Within PET-MAD-S 1.6 (machine-learned potential), hexagonal intermetallic Li2Ag (space group P6/mmm) (using the Li2Pt cell parameters) is found to have a lowest optical phonon frequency at Γ (imaginary shown as negative) of -96.45 cm-1.
A freestanding sheet of vanadium telluride VTe2 (ΔL/L0 = +2.25% along the in-plane direction orthogonal to a shortest lattice vector, other dimensions clamped) was studied in DFT (LDA), where its work function Φ equals 4.95 eV.
Within DFT-PBEsol, InAlAsSb (space group Pmm2) (+2.4% uniaxial strain along [001]) is found to have a cell length a of 4.266 Å, a b of 4.307 Å, a c of 6.253 Å, a mass density of 4.892 g/cc, a ⟨dNN⟩ of 2.590 Å and a shortest In nearest-neighbour distance of 2.660 Å.
Within DFT-PBE, trigonal lithium calcium gallium arsenide LiCaGaAs2 (space group P3m1) (ε_biax = -2.4% in the (0001) plane) is found to have a strain energy of 9.048 meV per atom and an average in-plane stress (tensile positive) of -2.815 GPa.
Within Tersoff (force field), lonsdaleite Ge (uniaxial [11-20] strain of -1%) is found to have a strain energy of 1.016 meV per atom and an applied uniaxial stress (σ > 0 for tension) of -1.436 GPa.
Within DFT-PBE, trigonal GaSc2BBi4 (space group P3m1) is found to have a ΔEf of 0.23 eV per atom.
Within DFT-PBE, Pd2Se3S (space group Pc) (remark: doubtful: it includes the strain energy of another functional's geometry) is found to have a ΔEf of -0.24 eV per atom.
Experiment gives CsH (Fm-3m) a refractive index of 1.28 (at 589 nm). Within PBE+D3(BJ), CsH (space group Pm-3m) is found to have an average electronic part of the relative permittivity of 3.679, a n∞ (orientational average) of 1.918 and a birefringence Δn (ne − no) of 0.000.
Within DFT-PBE, BaSrTi2O6 (space group I4mm) (-1.2% biaxial strain in the (001) plane) (remark: doubtful) is found to have an orientationally averaged effective hole mass (harmonic average) of 1.246 mₑ.
trigonal KAgB2H8 (space group P3m1) was studied in r²SCANh, where its calculated bandgap energy equals 4.23 eV.
Within DFT-HSE06, trigonal GeSiC2 (space group P3m1) is found to have a calculated bandgap energy of 3.16 eV.
orthorhombic Sn9Si3O16 (space group C222) (ε_biax = -1.5% in the (001) plane) was studied in PET-MAD-S 1.6 (machine-learned potential), where its mean atomic volume equals 14.0 Å³ per atom.
Within DFT-PBEsol, monoclinic Pb4Se3Te (space group C2/m) ((100) plane strained biaxially by +1.5%, remaining dimensions unchanged) is found to have a ⟨dNN⟩ of 3.103 Å, a shortest Se nearest-neighbour distance of 3.084 Å and a largest Se–ligand distance in the first coordination shell of 3.118 Å.
tetragonal SnSiC2 (space group P-4m2) (uniaxial ε_[100] = +1.6%, ε⊥ = 0) was studied in DFT-PBE, where its orientationally averaged effective hole mass (harmonic average) equals 0.366 mₑ, its strain energy equals 3.433 meV per atom and its applied uniaxial stress (σ > 0 for tension) equals 5.436 GPa.
Within DFT-PBE, monoclinic magnesium cadmium zinc telluride Mg2CdZnTe4 (space group Pm) is found to have an orientationally averaged effective hole mass (harmonic average) of 0.315 mₑ, a VRH shear modulus G of 13.99 GPa and a polycrystalline Young's modulus (Hill) of 37.15 GPa.
Within PET-OMAD-S+D3(BJ) (machine-learned potential), orthorhombic Cs2Au2I3Cl3 (space group Fmm2) is found to have a mean atomic volume of 32.2 Å³ per atom.
tetragonal cesium potassium magnesium selenide CsKMgSe2 (space group P-4m2) (under an applied pressure of 3 GPa) was studied in GLLB-SC (remark: doubtful), where its orientationally averaged effective hole mass (harmonic average) equals 1.426 mₑ.
monoclinic cadmium yttrium niobium oxide Cd2YNbO6 (space group Cc) (using the Mg2YNbO6 cell parameters) was studied in DFT-r2SCAN (remark: doubtful), where its orientationally averaged effective hole mass (harmonic average) equals 2.933 mₑ.
Within DFT-PBE, Y4MnCuTi2O12 (space group P-1) (-1.5% biaxial strain in the (001) plane) is found to have a magnetic moment of 0.20 μB/atom.
triclinic Na7LiB4O10 (space group P1) (ε_biax = +2% in the (001) plane) was studied in HSE06@PBE, where its calculated minimum vertical band gap equals 5.349 eV.
Within DFT-PBEsol, orthorhombic RuOS (space group Pmn21) (ε_biax = -1.6% in the (001) plane) is found to have a cell length a of 3.266 Å, a b of 5.111 Å, a c of 4.216 Å, a mass density of 7.038 g/cc, a ⟨dNN⟩ of 1.854 Å and a shortest Ru nearest-neighbour distance of 2.106 Å.
As measured, VN (Fm-3m) has a volume of 8.82 Å³/atom (293 K, diffraction). Within DFT-r2SCAN, hexagonal vanadium nitride VN (space group P63mc) is found to have a mean atomic volume of 10.6 Å³ per atom.
Within DFT-PBE, rhombohedral SnSi4C5 (space group R3m) is found to have an electron band mass of 0.39 mₑ.
tetragonal strontium hafnium bismuth antimonide SrHfBi2Sb4 (space group P4/mmm) (ε_biax = +3% in the (001) plane) was studied in DFT-r2SCAN (remark: doubtful), where its N(EF) equals 0.535 states/eV per atom.